MgCaF4 (space group Cmc2_1) by DFT (PBE) => E_form -3.7 eV per atom
Co3Fe (space group P4/mmm), under biaxial strain of +1% in the (001) plane by MACE-MPA-0 (machine-learned potential) (remark: doubtful: it relaxed to a cell whose proportions differ from the given one's by over 8%) => average volume per atom 11 Å^3/atom
Na2SiO3 (space group Cmc2_1) by SevenNet-l3i5 (machine-learned potential) => E_form -2.4 eV per atom; vs experimental value: formation enthalpy = -363 kcal/mol, or -2.62 eV/atom (298 K)
ordered InSb0.25As0.75 (space group P-43m) by DFT (PBEsol) => D_calc 5.615 g/cc, ⟨d_NN⟩ 2.671 Å, a 6.200 Å, mean bond length between the Sb site and its 4 nearest neighbours 2.772 Å
ordered Cd0.5Zn0.5O (space group P3m1) by r2SCAN meta-GGA => average volume per atom 14 Å^3/atom
ordered Zr1.5Ti0.5N (space group Pm), under biaxial strain of +1.2% in the (010) plane by DFT (PBEsol) => electronic density of states near the Fermi level (within about 0.4 eV) 0.544 states/eV per atom, E(ε) − E(0) 4.988 meV/atom, direction-averaged in-plane stress σ_ip (positive for tension) 4.517 GPa
NbW2MoSi8 (space group Cmmm), +3% biaxial strain in the (100) plane by r2SCAN meta-GGA => average volume per atom 14 Å^3/atom
ordered Ca3Sn0.5Si0.5N (space group Fm-3m) by MACE-MPA-0 (machine-learned potential) => VRH shear modulus G 31.45 GPa, Young's modulus E in the Hill approximation 76.70 GPa, elastic stiffness constant C11 77.75 GPa, elastic stiffness constant C12 29.48 GPa, elastic stiffness constant C44 37.54 GPa, Poisson's ratio from the Hill-averaged bulk and shear moduli 0.220
ordered In0.2Ga0.8As (space group Imm2), under biaxial strain of +2% in the (001) plane by AM05 => E(ε) − E(0) 5.910 meV/atom, direction-averaged in-plane stress σ_ip (positive for tension) 1.878 GPa
TiNbN2 (space group P4/mmm), at the lattice parameters of HfTiN2 by r2SCAN meta-GGA => bulk elastic modulus 250 GPa
C2SiN4 (space group I-42d) by DFT (PBEsol) (remark: doubtful) => directionally averaged hole effective mass (harmonic mean) 1.196 m_0
SnGe5Se2Te4 (space group Cm) by AM05 => directionally averaged hole effective mass (harmonic mean) 0.223 m_0
C, sheet, +1% uniaxial strain in its plane, at right angles to a shortest lattice vector, other dimensions held by DFT-LDA => E_vac − E_VBM 4.5 eV
ordered Cs2Zn0.5Hg0.5Cl4 (space group Pm) by r2SCAN meta-GGA (remark: doubtful) => directionally averaged hole effective mass (harmonic mean) 1.341 m_0
hexagonal MnPtGa (space group P63/mmc), spins ferromagnetic by DFT-LDA => electronic density of states near the Fermi level (within about 0.4 eV) 0.595 states/eV per atom, spin polarization near E_F -30.84 %, maximum local spin moment 3.461 Bohr magnetons
GeSi2N4 (space group Imma), under biaxial strain of -0.8% in the (001) plane by DFT (PBEsol) => a 5.539 Å, lattice parameter b 5.559 Å, c lattice constant 7.962 Å, D_calc 5.007 g/cc, ⟨d_NN⟩ 1.821 Å, shortest Ge–X distance (X in the first shell) 1.946 Å
Ru (space group Fm-3m) by r2SCAN meta-GGA => average volume per atom 14 Å^3/atom; vs experimental value: Ru (P63/mmc): volume = 13.57 Å³/atom (diffraction)
Co3Pt3Fe2 (space group P4mm), under biaxial strain of +0.8% in the (001) plane by MACE-MPA-0 (machine-learned potential) => average volume per atom 13 Å^3/atom
RhRu4 (space group I4/mmm) by DFT (PBE) => a 2.692 Å, c lattice constant 19.13 Å, D_calc 12.15 g/cc, ⟨d_NN⟩ 2.662 Å
GaInO3 (space group R3c), [0001] axis strained uniaxially by +1.5% by DFT (PBEsol) => a 5.245 Å, c lattice constant 14.01 Å, D_calc 6.944 g/cc, ⟨d_NN⟩ 1.980 Å, shortest Ga–X distance (X in the first shell) 1.946 Å, distance from gallium to the furthest atom in its first coordination sphere 2.113 Å
AgSi2 (space group I4/mcm) by optB86b-vdW => electronic density of states near the Fermi level (within about 0.2 eV) 0.417 states/eV per atom
TaPtSe4 (space group P2/m), at 2 GPa by PBE+D3(BJ) => average volume per atom 21 Å^3/atom
ZnSiN2 (space group R3m), -3% biaxial strain in the (0001) plane, other dimensions held by CHGNet 0.3.0 (machine-learned potential) => E(ε) − E(0) 25.68 meV/atom, direction-averaged in-plane stress σ_ip (positive for tension) -14.10 GPa
Cd2PI (space group R3m), under biaxial strain of -0.75% in the (0001) plane by PET-OMat-S+D3(BJ) (machine-learned potential) => E(ε) − E(0) 1.040 meV/atom, direction-averaged in-plane stress σ_ip (positive for tension) -0.731 GPa